First-principles data

| formula | space group | case | theory | remark | formation energy [eV/atom] | lab value |
|---|---|---|---|---|---|---|
| HfZrPbSiO8 | I-4m2 | - | DFT (PBE) | doubtful: it includes the strain energy of another functional's geometry | -2.45 | - |
| CdZnTe2 | I-42d | - | DFT (PBEsol) | - | -0.39 | - |
| TiTaC | Imma | - | DFT (PBEsol) | - | -0.63 | - |
| W2MoTe4Se2 | - | 2D form | r2SCAN meta-GGA | - | -0.30 | - |
| ZrBe5 | R32 | - | DFT (PBE) | - | 0.35 | - |
| PdAu | R-3m | - | DFT-LDA | - | -0.05 | - |
| Co2NiAgAl4 | Pmmm | - | DFT (PBE) | doubtful: it includes the strain energy of another functional's geometry | -0.41 | - |
| CuAlTe2 | P3m1 | - | SCAN | - | -0.29 | - |
| SrPbSi2O6 | P4/mmm | - | DFT (PBEsol) | - | -2.36 | - |
| InGa2AlSb4 | Cm | - | DFT (PBE) | - | -0.14 | - |
| claudetite (As2O3) | - | - | MACE-MPA-0+D3(BJ) (machine-learned potential) | - | -1.36 | formation enthalpy = -313 kcal/mol for As4O6 (monoclinic, 298 K) |
| PtSi4 | P4/nbm | - | BLYP | doubtful: it includes the strain energy of another functional's geometry | 0.21 | - |
| ordered In0.8Ga0.2P | R3m | - | r2SCAN meta-GGA | - | -0.38 | - |
| Zr3CN | R-3 | - | DFT (PBEsol) | - | -1.15 | - |
| W3Ta3B2P2 | Amm2 | - | DFT (PBEsol) | - | -0.46 | - |
| Hf5Zr2N7 | R-3m | - | DFT (PBE) | - | -1.74 | - |
| Cu3Sn | Pmmn | - | DFT (PBE) | - | 0.01 | formation enthalpy = -32.8 kJ/mol (orthorhombic Cu3Ti type) |
| W2MoS6 | Cm | - | r2SCAN+D3(BJ)-ATM+SOC | doubtful: it includes the strain energy of another functional's geometry | -1.00 | - |
| beta-MoSi2 | P6222 | - | PET-OMat-S (machine-learned potential) | - | -0.45 | MoSi2 (I4/mmm): formation enthalpy = -131 kJ/mol (298 K, thermochemical tables) |
| ZrBr2Cl2 | P2 | - | PBE+D3(BJ) | - | -1.80 | - |
| Au9Cd3Sn2Pb | R3 | - | revPBE | - | -0.07 | - |
| CuInGe2O6 | R3 | - | DFT-LDA | doubtful: it includes the strain energy of another functional's geometry | -1.71 | - |
| Cr4Mo3WN8 | P-3m1 | - | r2SCAN meta-GGA | doubtful | -0.45 | - |
| Pd3PtSe8 | R-3 | - | MACE-MPA-0 (machine-learned potential) | - | -0.27 | - |
| Cd2HgSeTe2 | P3m1 | - | DFT (PBEsol) | - | -0.33 | - |
| orthorhombic CsPbBr3 | - | - | DFT-LDA | - | -1.62 | - |
| GeSi2N4 | Pm | - | PET-OMat-S (machine-learned potential) | - | -0.79 | - |
| RhCo | P-6m2 | - | SevenNet-l3i5 (machine-learned potential) | - | 0.08 | - |
| Sc4C3N | Pm-3m | - | DFT (PBE) | doubtful: it includes the strain energy of another functional's geometry | -0.62 | - |
| Sr3AlN3 | P63/m | - | DFT (PBE) | doubtful: it includes the strain energy of another functional's geometry | -0.82 | - |
| SnO2 | P-3m1 | 2D form, 1 layer | SevenNet-l3i5+D3(BJ) (machine-learned potential) | - | -1.50 | - |
| Mo3Fe2CoB3 | Amm2 | - | DFT (PBEsol) | - | -0.43 | - |